Benchmark for C4H2N5O6Rb (Pc)

### Volume
| source | value | notes |
|---|---|---|
| r2SCAN+rVV10 | 11.73 Å³/atom | calculated |
| experiment | 12.11 Å³/atom | 170 K, diffraction |